- WNi3Zn2 [P4/mmm, No. 123]: PBEsol compression modulus 201 GPa
- Cs2MnCl5Br [I4mm]: PBEsol compression modulus 12 GPa
- V7Rh [Im-3m, No. 229]: MACE-MPA-0 (machine-learned potential) compression modulus 201 GPa
- CdIn2SiO6 [R-3, No. 148]: PBEsol compression modulus 158 GPa
- La2ZnIn3 [Cm]: SevenNet-0 (machine-learned potential) compression modulus 43 GPa
- ordered Cd0.75Hg0.25Se0.25Te0.75 [R3m, No. 160]: HISS compression modulus 46 GPa
- PdPtAuCu2 [Cm, No. 8]: EAM (force field) compression modulus 173 GPa
- PtIn4 [Pm-3m, No. 221]: PBEsol compression modulus 64 GPa
- Hg4Zn2S3Se3 [P3m1]: r2SCAN compression modulus 57 GPa
- La2PbSnO6 [R-3, No. 148]: PBEsol compression modulus 93 GPa
- ordered Mg0.25Zn0.75S0.25Te0.75 [Amm2, No. 38]: PBEsol compression modulus 49 GPa
- In2SnSe4 [C2/m, No. 12]: PET-OMAD-S (machine-learned potential) compression modulus 42 GPa
- Y2PtZn [P4/mmm, No. 123]: PBEsol compression modulus 88 GPa
- Au2Ni3AgIn2 [C222, No. 21]: r2SCAN compression modulus 145 GPa
- scheelite-type ScVO4 [I41/a]: r2SCAN compression modulus 175 GPa [lab value: ScVO4 (zircon, I41/amd): bulk modulus = 178 GPa (300 K, high-pressure powder XRD)]
- SnTi2Se6 [C2/m, No. 12]: r2SCAN+rVV10 compression modulus 34 GPa